Calculated properties

aluminium oxide (Al₂O₃) (Pna2₁), under biaxial strain of +2% in the (001) plane
functional: DFT-r2SCAN
volume per atom: 9 A^3/atom
measured: unstrained Al2O3 (Pna21): volume = 8.97 Å³/atom (diffraction)

magnesium germanium diphosphide (MgGeP₂) (Pna2₁)
functional: BLYP+D3
formation enthalpy: -0.5 eV atom⁻¹